As measured, Nb (Im-3m) has a shear modulus of 38 GPa (annealed), a Young's modulus of 103 GPa, a C11 of 246 GPa (single crystal, 298 K, adiabatic) and a C12 of 132.9 GPa (bcc, 298 K). Nb was studied in revPBE, where its D(E) averaged from about 0.2 eV below to about 0.2 eV above EF equals 1.555 states/eV per atom, its Fermi-surface average of vF equals 5.456 10⁵ m/s, its polycrystalline shear modulus in the Voigt-Reuss-Hill approximation equals 27.26 GPa, its Young's modulus (Voigt–Reuss–Hill average) equals 77.50 GPa, its single-crystal elastic constant C11 equals 235.6 GPa and its single-crystal elastic constant C12 equals 129.3 GPa.
Within PBEsol+SOC, TaTi (Cmmm, no. 65) is found to have a D(E) averaged from about 0.2 eV below to about 0.2 eV above EF of 1.587 states/eV per atom and a Fermi-surface average of vF of 3.669 10⁵ m/s.
Within r²SCAN, SrZn2Ge2 (I4/mmm) (at 0.5 GPa) is found to have a D(E) averaged from about 0.2 eV below to about 0.2 eV above EF of 0.177 states/eV per atom.
ZrSiCSn (Pmm2, no. 25) was studied in LAK, where its D(E) averaged from about 0.2 eV below to about 0.2 eV above EF equals 0.613 states/eV per atom and its Fermi-surface average of vF equals 4.035 10⁵ m/s.
Within r²SCAN, RuLa2SbO6 (Fm-3m, no. 225) (on the lattice of La2RuMnO6) is found to have a D(E) averaged from about 0.2 eV below to about 0.2 eV above EF of 0.266 states/eV per atom.
Within PBEsol, Nb2CN (P3m1, no. 156) (+3% biaxial strain in the (0001) plane, other dimensions held) is found to have a D(E) averaged from about 0.2 eV below to about 0.2 eV above EF of 0.710 states/eV per atom and an average of the two in-plane principal stresses (tension taken as positive) of 11.08 GPa.
SrLuAl4Ge4 (P2/m) (+2.4% biaxial strain in the (001) plane) was studied in WC, where its D(E) averaged from about 0.2 eV below to about 0.2 eV above EF equals 0.245 states/eV per atom.
When AgY (Pm-3m) is measured, the C11 is 102.4 GPa (300 K, experiment quoted from Morris et al. 2004) and the C12 is 54 GPa (300 K, experiment quoted from Morris et al. 2004). Within PBEsol, B2 AgY is found to have a D(E) averaged from about 0.2 eV below to about 0.2 eV above EF of 0.650 states/eV per atom, a Fermi-surface average of vF of 5.443 10⁵ m/s, a polycrystalline shear modulus in the Voigt-Reuss-Hill approximation of 32.57 GPa, a Young's modulus (Voigt–Reuss–Hill average) of 85.35 GPa, a single-crystal elastic constant C11 of 108.9 GPa and a single-crystal elastic constant C12 of 58.08 GPa.
Within PBE, epsilon-NbN (started as P63/mmc) is found to have a D(E) averaged from about 0.2 eV below to about 0.2 eV above EF of 0.599 states/eV per atom and a total energy with respect to the WC structure type of 190.3 meV atom⁻¹.
When Ni (Fm-3m) is measured, the ordered moment is 0.6 μB (for Ni, reduced to saturation at 0 K). Within PW91, body-centered cubic Ni is found to have a D(E) averaged from about 0.2 eV below to about 0.2 eV above EF of 1.645 states/eV per atom, a Fermi-surface average of vF of 2.716 10⁵ m/s, a DOS spin polarization near EF of -62.40 % and a highest spin magnetic moment among all atomic sites of 0.570 μB.
PtHfSSe3 (P3m1, no. 156) was studied in PBE+D3(BJ), where its D(E) averaged from about 0.2 eV below to about 0.2 eV above EF equals 0.104 states/eV per atom.
ZrSeTe (R3m, no. 160) (on the lattice of MoSeTe) was studied in PBE+D3(BJ), where its D(E) averaged from about 0.2 eV below to about 0.2 eV above EF equals 0.847 states/eV per atom and its Fermi-surface average of vF equals 3.236 10⁵ m/s.
Within PBE, W3ZrSi4 (Pmm2, no. 25) is found to have a D(E) averaged from about 0.2 eV below to about 0.2 eV above EF of 0.428 states/eV per atom.
Within PW91, VWC2 (Pmm2, no. 25) is found to have a D(E) averaged from about 0.2 eV below to about 0.2 eV above EF of 0.727 states/eV per atom and a Fermi-surface average of vF of 2.991 10⁵ m/s.
Sn3Hg3Ni4 (P2/m, no. 10) (+1.5% biaxial strain in the (001) plane) was studied in r²SCAN, where its D(E) averaged from about 0.2 eV below to about 0.2 eV above EF equals 0.472 states/eV per atom.
EuTiO3 (Pm-3m) (at 3 GPa) was studied in PBEsol (remark: doubtful), where its D(E) averaged from about 0.2 eV below to about 0.2 eV above EF equals 0.731 states/eV per atom and its DOS spin polarization near EF equals 74.00 %.